Calculated properties

When LuSiTi [P4/nmm] is calculated with DFT-r2SCAN (remark: without LO-TO splitting), the highest Γ-point phonon frequency is 309 cm⁻¹.
We ran DFT-PBE on GaPt8SbSc2 [R3m] and found that its volume per atom is 18.0 Å³ per atom.
When RuO4 [C2/c] (-1.5% biaxial strain in the (100) plane) is calculated with r²SCAN+D3(BJ), the me* is 2.31 m₀.
When TiSn2SiO8 [C2/m] is calculated with MACE-MPA-0 (machine-learned potential), the volume per atom is 10.9 Å³ per atom.
We ran PET-OMAD-S (machine-learned potential) on bcc bismuth (remark: doubtful) and found that its ΔE (vs. C2/m phase) is 68.90 meV per atom.
When Pb3SSe2 [Immm] is calculated with PBE0, the calculated E_gap is 1.29 eV.
We ran DFT-PBE on As4Cd5Mg [P-42m] and found that its lattice constant a is 6.417 Å, its lattice parameter c is 6.432 Å, its mass per unit volume is 5.555 g/cm3 and its mean nearest-neighbour (NN) spacing is 2.759 Å.
When KCl (Fm-3m) at ambient pressure is measured, the highest zone-centre phonon is 145.4 cm⁻¹. When B1 potassium chloride (under an applied pressure of 4 GPa) is calculated with MACE-MPA-0 (machine-learned potential) (remark: without LO-TO splitting), the highest Γ-point phonon frequency is 180 cm⁻¹.
When a sheet of SnSb2Te4 (+0.75% biaxial strain in its plane) is calculated with HSE06@PBE, the calculated E_gap is 0.87 eV.
When AsGaLuP [Pmm2] ((010) plane strained biaxially by +1.6%, remaining dimensions unchanged) is calculated with DFT-PBE, the calculated lowest direct band-gap energy E_dir is 0.716 eV.
We ran PET-OMAD-S (machine-learned potential) on Cd6S3SeTe2 [P31m] and found that its lowest zone-centre optic mode frequency (negative when imaginary) is 30.03 cm⁻¹.
When AlGaO3 [R3m] is calculated with PBE+D3(BJ), the me* is 0.30 m₀.
When O6Sn2TlY [I-42m] is calculated with MACE-MPA-0 (machine-learned potential), the lowest zone-centre optic mode frequency (negative when imaginary) is -166.8 cm⁻¹.
Measurements on unstrained FePd3 (Cu3Au type, Pm-3m) find a saturation moment per atom of 1 μB (approximate value). We ran WC on FePd3 [C2/m] (same cell size and shape as Ni3Fe) and found that its magnetic moment per atom is 0.77 μ_B/atom.
We ran PBE+D3(BJ) on Bi2SSb2Se3Te2 [Pm] (+2.25% shear deformation between [100] and [010]) and found that its mean nearest-neighbour (NN) spacing is 2.842 Å, its minimum distance from Se to its nearest neighbors is 2.798 Å and its longest Se–X distance (X = first-shell neighbor) is 2.886 Å.
When CuNi [P-6m2] is calculated with DFT (LDA), the density of states at the Fermi energy is 0.729 states/eV per atom, the mean magnitude of the group velocity on the Fermi surface is 3.955 10⁵ m/s and the ΔE relative to the CuPt-type structure is 13.99 meV per atom.